Computed values

CdHg4Se2Te3 (space group R3m), (11-20) surface, 4.5 Å film
functional: HSE06
electron affinity: 3.67 eV

CdZnSeTe (space group Cc), In substituting for Zn, 1 in 8
functional: LDA
calculated width of the largest electronic gap close to E_F: 0.381 eV
calculated HOMO-LUMO gap: 0.000 eV

AgAl3 (space group P4/nmm, tetragonal), (110)-oriented surface, 6.1 Å film
functional: optB86b-vdW
electronic DOS in a window of about ±0.2 eV centered on the Fermi energy: 0.444 states/eV per atom

Sr2Ta2O7 (space group C2/m, monoclinic), (110)-oriented surface, 16.7 Å film
functional: HSE12s+SOC
calculated E_g^dir: 5.717 eV
experimental value: bulk Sr2Ta2O7 (Cmcm): band gap = 4.6 eV